First-principles data

Within HSE06 hybrid DFT, TiCrSn2O8 (Immm) is found to have a calculated band gap Eg of 2.11 eV. ZrPdSn (P63/mmc) was studied in MS1, where its calculated band gap Eg equals 0.00 eV. Within HSE06 hybrid DFT, Sn2GeSi (C2) (remark: doubtful) is found to have a calculated band gap Eg of 0.56 eV. Within B1WC, Hf3S5Se (Cm) is found to have a calculated band gap Eg of 1.75 eV. In the lab, Hf3S5Se (alloy, P-3m1) shows a band gap of 1.73 eV (300 K, optical absorption edge).